Simulation summary

Crystal, Symmetry, System, observed, Theory, Remark, Calculated minimum direct energy gap [eV]
trigonal Hf₃S₄Se₂, "P-3m1, No. 164", "biaxial ε∥ = +1%, (0001) plane", -, PBE+D3(BJ), -, 1.355
theta-Al₂O₃, "C2/m, No. 12", "biaxial ε∥ = +0.5%, (001) plane", "unstrained Al2O3 (α, R-3c): band gap = 8.7 eV (single crystal)", TPSS, -, 4.733
tetragonal InPS₄, "I-4, No. 82", -, band gap = 3.44 eV, PBE0@PBE, -, 4.265
rhombohedral tantalum vanadium molybdenum oxide TaVMo₂O₁₁, "R3m, No. 160", -, -, PBE, -, 1.290
rhombohedral H₂ZrTeO₆, "R-3, No. 148", -, -, GW (G₀W₀@PBE), -, 5.089
tetragonal strontium aluminum titanium oxide SrAl₂TiO₆, "P4/mmm, No. 123", using the SrAl₂PbO₆ cell parameters, -, PBE, -, 0.680
trigonal ordered InSe₀.₇₅S₀.₂₅, "P3m1, No. 156", -, -, GW (G₀W₀@PBEsol), -, 0.879
trigonal cadmium mercury beryllium sulfide CdHgBe₂S₄, "P3m1, No. 156", "ε_[0001] = -0.75%, uniaxial", -, TASK, -, 2.119
monoclinic Si₈CGe₇, "C2, No. 5", -, -, HSE06@PBE, -, 0.973
AgAlMo2O8, P2, "-4.5% biaxial strain in the (001) plane, other dimensions held", -, HSE06@PBE, -, 2.283
trigonal ordered Hf₀.₅Ti₀.₅S₂, "P-3m1, No. 164", "ε_[0001] = -1.2%, uniaxial", -, HSE03, "doubtful: the step to a band edge, which was taken from another method's bands, may not hold here", 0.877
orthorhombic ordered Sn₀.₅Ge₀.₅S, "Pmn2₁, No. 31", using the SnGeSe₂ cell parameters, -, HSEsol, -, 1.708
orthorhombic yttrium indium nitride YIn₃N₄, "Cmmm, No. 65", -, -, r2SCAN, doubtful: the gap is so narrow that the bands may be crossed or inverted, 0.137
orthorhombic NaMgHBr₂, "Pmmm, No. 47", -, -, HSE06@PBE, -, 5.058
trigonal magnesium cadmium zinc oxide MgCdZn₄O₆, "P3m1, No. 156", -, -, r2SCAN, -, 0.690
CuPt-ordered GaInAs2, R3m, -, "Ga0.5In0.5As (alloy, F-43m): band gap = 0.72 eV (polycrystal, 300 K, direct, n = 5e16 to 2.5e18 cm-3, photoconductivity)", r2SCAN0, -, 1.046
tetragonal sodium bismuth titanium oxide NaBiTi₂O₆, "P4/mmm, No. 123", -, "Bi0.5Na0.5TiO3 (rhombohedral perovskite, R3c): band gap = 3.3 eV", PBEsol, -, 2.315
Ga2TeSe, P-6m2, -, "GaTe0.5Se0.5 (alloy, monoclinic, C2/m): band gap = 1.8 eV (nanostructure, photoluminescence)", r2SCAN+rVV10, -, 0.523
hexagonal Li₃P, -, "biaxial ε∥ = +0.5%, (11-20) plane", -, PBEsol, -, 2.070
orthorhombic TiSi₄C₅, "Imm2, No. 44", -, -, r2SCAN, -, 1.530
monoclinic barium lanthanum bismuth chloride BaLaBiCl₈, "C2, No. 5", "ε_[010] = -1%, uniaxial", -, PBEsol, -, 3.158
rock-salt AlN, -, -, "AlN (F-43m): smallest direct gap = 5.93 eV (film, spectroscopic ellipsometry)", r2SCAN0, -, 8.472
GeBiSbTe4, -, "sheet, +1.2% biaxial strain in its plane", -, HSE06, -, 0.737
melilite-type Sr₂MgGe₂O₇, -, "ε_[001] = +1%, uniaxial", -, PBE, -, 3.855
MgZnO2, Pmmn, +2% biaxial strain in the (010) plane, "MgZnO2 (alloy, P63mc): band gap = 4.5 eV (film)", GW (G₀W₀@PBEsol), -, 4.690
orthorhombic Ga₃AlP₃Sb, "Pmm2, No. 25", -, -, HSE06+D3(BJ)-ATM, -, 1.526
trigonal BaAlSiH, "P3m1, No. 156", "biaxial ε∥ = -1%, (0001) plane", -, GW (G₀W₀@PBE), -, 1.577
TiO₂-II, "Pbcn, No. 60", -, "TiO2 (anatase, I41/amd): smallest direct gap = 3.5 eV", SCAN, -, 3.037
tetragonal cesium potassium cadmium selenide CsKCdSe₂, "P-4m2, No. 115", -, -, vdW-DF-C09, -, 1.105
Rb2SiF6, Fm-3m, -0.5% uniaxial strain along [111], -, PBEsol, -, 7.309
trigonal ordered Ge₀.₂₅Si₀.₇₅C, "P3m1, No. 156", "biaxial ε∥ = +0.75%, (0001) plane", -, GW (G₀W₀@PBEsol), -, 4.171
orthorhombic ordered Ge₀.₅Si₀.₅O₂, "Cmmm, No. 65", "ε_[100] = -1%, uniaxial", -, PBEsol, -, 3.093